Calculated properties

Formula; Symmetry; System; Theory; Remark; Result; measured
LiAgCaPbBr6; #146; -; TASK; doubtful; hole mass (harmonic mean over directions) 4.269 m_e; -
Sr2AsCl; #166; -; vdW-DF2; -; formation energy -1.88 eV/atom; -
TiVGeSi3; C2; -; r2SCAN; -; formation energy -0.40 eV/atom; -
Rb2CdF6; #225; -; PBEsol; doubtful: a missing or small moment may come from starting with too little spin, or none; density of states within about 0.2 eV of the Fermi level 0.988 states/eV per atom; -
K2SrSnS4; #121; (001) biaxial strain, ε = -3%; WC; -; calculated band gap 2.25 eV; -
Ti2Pt2GeSi; P-4m2; -; PBEsol; doubtful; mean electron effective mass 0.54 m_e; -
La2Cu2In; #71; -; HSE06; -; volume 24.3 Å³/atom; La2Cu2In (P4/mbm): volume = 24.39 Å³/atom (diffraction)
Ta4W5; #164; -; r2SCAN; -; phonon-limited resistivity at 300 K 6.8 μΩ cm; -
Mg4Te3S; #8; -; PBEsol; -; lowest optical phonon at the zone centre (negative if imaginary) 37.73 cm⁻¹; -
ZnInAsSe; R3m; -; HSE06; without LO-TO splitting; highest zone-center phonon frequency 235 cm-1; -
NaAuF2; P21/m; -; PBEsol; -; calculated band gap 0.00 eV; -
MgAgInSi; #8; -; HSE06; doubtful: it includes the strain energy of another functional's geometry; formation energy 0.09 eV/atom; -
MgHg3Te4; P-43m; -; r2SCAN; -; calculated smallest direct gap 0.347 eV; -
CsRbLi2BrCl3; #8; -; PBEsol; doubtful; hole mass (harmonic mean over directions) 2.033 m_e; -
Mg2Pt; #140; -; SevenNet-l3i5 (machine-learned potential); -; formation energy -0.69 eV/atom; formation enthalpy = -0.676 eV per atom (at 298 K, by solution calorimetry)
CaPb2F6; #71; with the lattice vectors of SrPb2F6; N12; -; calculated smallest direct gap 5.022 eV; -